Formula & Space group & Case & Method & Cell volume per atom [Å³ per atom] & measured \\
\hline
monoclinic ordered InP$_{0.25}$As$_{0.25}$Sb$_{0.5}$ & No. 8 & +1% (001) biaxial strain & GGA-PBEsol & 30.9 & - \\
4H-SiC & - & under 10 GPa pressure & GGA-PBE & 10.1 & SiC (24-layer polytype, R3m) at ambient pressure: volume 10.37 Å³/atom (diffraction) \\
trigonal IrCuAl$_{2}$ & No. 156 & - & GGA-PBEsol & 14.1 & - \\
orthorhombic ordered AlP$_{0.5}$As$_{0.25}$Sb$_{0.25}$ & No. 25 & -3% (010) biaxial strain & r²SCAN & 22.2 & - \\
monoclinic YSc$_{2}$In$_{2}$N$_{5}$ & No. 12 & - & GGA-PBEsol & 12.3 & - \\
trigonal ordered Cd$_{0.5}$Zn$_{0.5}$S$_{0.5}$Se$_{0.5}$ & No. 156 & - & GGA-PBE & 24.8 & - \\
cinnabar (HgS) & - & -3% (0001) biaxial strain & revPBE+D3(BJ) & 22.1 & unstrained HgS (P3221): volume 23.55 Å³/atom (diffraction) \\
trigonal Sn$_{2}$GeTe$_{3}$ & No. 164 & uniaxial strain ∥ [0001]: +1% & r²SCAN & 30.4 & - \\